* ordered Zr<sub>2</sub>As<sub>0.75</sub>P<sub>0.25</sub> (No. 107): vdW-DF3-opt2 calculated band gap 0.00 eV
* CaYC4 (Cmmm): HSEsol calculated band gap 0.00 eV
* ZrSn2SiO8 (Cmm2): DFT (r2SCAN) calculated band gap 2.76 eV
* magnesium telluride (MgTe) (No. 216), +2% uniaxial strain along [001]: evGW@r2SCAN calculated band gap 4.37 eV; vs experimental value: unstrained MgTe (F-43m): band gap = 3.6 eV
* CdI2-type silicon(IV) sulfide (No. 164): rev-vdW-DF2 calculated band gap 1.32 eV
* FrRbAg<sub>2</sub>Te<sub>2</sub> (francium rubidium silver telluride) (No. 164), at 3 GPa: HISS calculated band gap 1.82 eV
* In<sub>2</sub>Ga<sub>2</sub>Sb<sub>3</sub>As (No. 99): hybrid DFT (HSE06) calculated band gap 0.00 eV
* Ba2In2O5 (Ima2): hybrid DFT (HSE06) calculated band gap 2.19 eV; vs experimental value: optical gap = 2.94 eV (at an unstated temperature, by diffuse reflectance spectroscopy, on a polycrystal)
* MgPbAsP (No. 24): hybrid DFT (HSE06) calculated band gap 0.76 eV
* γ′-trinickel aluminide (No. 221): HISS calculated band gap 0.00 eV; vs experimental value: band gap = 0 eV (Cu3Au type, a metal, no gap)
* In<sub>5</sub>N<sub>4</sub>As (No. 44): hybrid DFT (HSE06) calculated band gap 0.00 eV
* TlAgSe (P4/nmm), on the lattice of KAgSe: LDA (VWN) calculated band gap 0.22 eV
* KTlSSe (No. 24): GW (G0W0 from HSE06) calculated band gap 2.08 eV
* MgCd<sub>2</sub>S<sub>3</sub> (magnesium cadmium sulfide) (No. 164), -1% biaxial strain in the (0001) plane: r2SCANh calculated band gap 1.98 eV
* La2CoCuC (P4/mmm): DFT (PBEsol) calculated band gap 0.00 eV
* Mg<sub>3</sub>Zn<sub>3</sub>GeO<sub>8</sub> (No. 12): DFT (PBEsol) calculated band gap 2.02 eV
* HfSnPtSe<sub>6</sub> (hafnium tin platinum selenide) (No. 8), on the lattice of TiSnPtSe6: evGW@r2SCAN calculated band gap 1.55 eV
* Cu3Au-type Pd<sub>3</sub>Sn: DFT (r2SCAN) calculated band gap 0.00 eV
* intermetallic RhPdZn<sub>2</sub> (No. 123): LDA (VWN)+SOC calculated band gap 0.00 eV
* intermetallic V<sub>2</sub>Pt<sub>3</sub>Pd (No. 25): r2SCAN+rVV10 calculated band gap 0.00 eV
* BaSrAl<sub>4</sub>O<sub>8</sub> (barium strontium aluminum oxide) (No. 162): rMS-RPBEl calculated band gap 4.88 eV
* aluminum orthoniobate (AlNbO<sub>4</sub>) (No. 13): hybrid DFT (HSE06) calculated band gap 4.75 eV
* Cd<sub>3</sub>Zn<sub>2</sub>Se<sub>3</sub>STe (No. 8), +2% uniaxial strain along [010]: HSE12s calculated band gap 1.49 eV
* TaNbAs2 (Imm2): PBEsol+DMFT calculated band gap 0.00 eV
* spinel zinc gallium oxide, -1% uniaxial strain along [111]: DFT (PBEsol) calculated band gap 2.51 eV
* Al2Tl2SSe3 (P3m1), -2% biaxial strain in the (0001) plane: GW (G0W0 from HSE06) calculated band gap 0.44 eV
* Rb<sub>4</sub>SnGe<sub>3</sub>Sb<sub>2</sub>Bi<sub>2</sub> (No. 8): HISS calculated band gap 0.44 eV
* ordered HgS<sub>0.625</sub>Te<sub>0.375</sub> (No. 156): DFT (r2SCAN) calculated band gap 0.00 eV
* Fr<sub>2</sub>K<sub>2</sub>OI<sub>2</sub> (No. 139): DFT (PBEsol) calculated band gap 1.28 eV
* intermetallic Sc<sub>3</sub>Zn<sub>2</sub>Cd (No. 123), on the lattice of Sc3Zn2In: HSEsol calculated band gap 0.00 eV
* Th2N2Se (P-3m1), +2% uniaxial strain along [1-100], other dimensions held: DFT (PBEsol) calculated band gap 1.31 eV
* KBiSTe (R3m): hybrid DFT (HSE06) calculated band gap 2.10 eV